Calculated properties

At the MS-B86bl level, RhNi2Mg3 [P4/mmm] shows a formation energy from the elements of -0.22 eV atom⁻¹.
At the MACE-MPA-0 (machine-learned potential) level, barium metatitanate [R-3, #148] shows a V/N of 14.7 A^3/atom. As measured, BaTiO3 (R3m) has a volume of 12.83 Å³/atom (diffraction).
According to DD-RSH-CAM, Li7O2Cl3 [I4/mmm, #139] has a calculated band gap of 8.65 eV.
At the PET-MAD-S 1.6 (machine-learned potential) level, W3VCN [Imm2, #44] (+3% (010) biaxial strain) shows a V/N of 12.2 A^3/atom.
At the r2SCAN level, MgZn5S6 [P3m1, #156] shows a calculated lowest direct band-gap energy E_dir of 2.788 eV.
According to PBEsol, In3Au4Sn [Im-3m, #229] (in the unit cell of Mg3Au4Sn) has a calculated band gap of 0.00 eV.
According to r2SCAN, CaCu2Sn2 [C2/m, #12] (uniaxial [001] strain of -1.5%, laterally clamped) has a lowest ω_opt(Γ) (< 0 if imaginary) of 95.79 1/cm.
According to PET-OMAD-S (machine-learned potential), Hf2NbIrO8 [Cmm2] (remark: without LO-TO splitting) has an ω_max(Γ) of 760 1/cm.
According to LDA, InGaAl4N5As [Cm, #8] has a density of states within about 0.4 eV of the Fermi energy of 0.058 states/eV per atom.
At the r2SCAN level, YScAlN3 [P3m1, #156] (uniaxially strained by +1.6% along [1-100]) shows a calculated band gap of 0.74 eV.
According to r2SCAN, Cd2SnSe4 [I-42m] has an effective mass of electrons of 0.18 m_e.
At the HSE06 level, Ca2LaY [P4mm, #99] shows a formation energy from the elements of 0.04 eV atom⁻¹.
According to r2SCAN, ordered In0.75Ga0.25P0.75As0.25 [Cm, #8] (-2.4% (001) biaxial strain) has an E(ε) − E(0) of 11.02 meV/atom and an average in-plane stress (σxx + σyy)/2 (tensile > 0) of -3.018 GPa.
At the PBEsol level, LuCuOS [Cmme, #67] shows a calculated band gap of 0.80 eV.
According to r2SCAN+D3(BJ)-ATM, Li4HfPtO6 [C2, #5] has a V/N of 9.4 A^3/atom.
At the PET-OMat-S (machine-learned potential) level, AcAg2BS4 [I222, #23] shows a VRH shear modulus G of 25.35 GPa, an isotropic Young's modulus in the Voigt–Reuss–Hill (VRH) scheme of 67.65 GPa, a Hill-averaged Poisson ratio of 0.334, a polycrystalline longitudinal sound velocity of 4.136 km s⁻¹, a shear sound speed (polycrystalline) of 2.064 km s⁻¹ and a Debye characteristic temperature from elastic data of 252.8 K.
At the PET-OMAD-S (machine-learned potential) level, CsYSe2 [R-3m, #166] shows a c44 of 27.08 GPa, a Hill-averaged Poisson ratio of 0.241, a polycrystalline longitudinal sound velocity of 3.688 km s⁻¹, a shear sound speed (polycrystalline) of 2.155 km s⁻¹ and a Debye characteristic temperature from elastic data of 226.2 K.
At the HSE06 level, CaYNi2 [P4/mmm] (on the lattice of CaYPt2) shows a density of states within about 0.2 eV of the Fermi energy of 0.517 states/eV per atom and an average Fermi velocity of 5.038 10⁵ m/s.
According to PBEsol, BaBe2Sb2 [I4/mmm, #139] has a formation energy from the elements of -0.34 eV atom⁻¹.
According to MACE-MPA-0 (machine-learned potential), ordered YSc0.5In0.5N2 [P4/mmm, #123] ((001) in-plane biaxial strain of +3%, no out-of-plane cell relaxation) has an E(ε) − E(0) of 25.84 meV/atom and an average in-plane stress (σxx + σyy)/2 (tensile > 0) of 9.288 GPa.
According to r2SCAN, Ti3GeTe8 [P2, #3] has a crystallographic density Dx of 6.073 g/cm³, a mean nearest-neighbor separation of 2.729 Å, an a of 6.057 Å, a unit-cell parameter b of 8.010 Å, a c lattice constant of 6.971 Å and a ∠(a, c) of the conventional cell of 90.07 degrees.
At the r2SCAN level, Heusler MgNi2In [Fm-3m, #225] shows a density of states within about 0.2 eV of the Fermi energy of 0.589 states/eV per atom, an average Fermi velocity of 5.760 10⁵ m/s, an orientationally averaged unscreened plasma frequency of 6.636 eV and a mean ρ0 × λ over crystal directions of 7.565 10⁻¹⁶ Ω m².
According to r2SCAN, ordered CaZr0.5Ti0.5N2 [P4mm, #99] has a calculated lowest direct band-gap energy E_dir of 1.419 eV.
According to SevenNet-l3i5 (machine-learned potential), NaZrPO5 [C2/c, #15] has a V/N of 13.4 A^3/atom.
At the MS0 level, Ga5Al2P3Sb4 [R3m, #160] shows a calculated band gap of 0.00 eV.
According to HSE06, ordered In0.75Al0.25N [P-43m, #215] has a calculated band gap of 1.53 eV.
According to LDA, Ca2ZnO3 [P-3m1, #164] has a V/N of 11.7 A^3/atom.
According to HSE06+D3, ordered InTe0.5Se0.5 [Cm, #8] (uniaxially strained by +1% along [010]) has a longest center-to-vertex distance in the In coordination polyhedron of 2.863 Å and an average strain perpendicular to the loading direction of -0.691 %.
According to PBEsol, Pd2Cu2InSn [I4mm, #107] (-0.8% (110) biaxial strain) has a lowest ω_opt(Γ) (< 0 if imaginary) of 75.07 1/cm.
At the HISS level, CaIrN [P42/mmc, #131] (remark: doubtful: it relaxed to a cell whose proportions differ from the given one's by over 8%) shows an incompressibility of 134 GPa.
According to r2SCAN, VFe4AlSi2 [R-3m] has a formation energy from the elements of -0.36 eV atom⁻¹.
According to HSE06, PdNiCuSn [I-4m2, #119] (remark: doubtful: it includes the strain energy of another functional's geometry) has a formation energy from the elements of -0.34 eV atom⁻¹.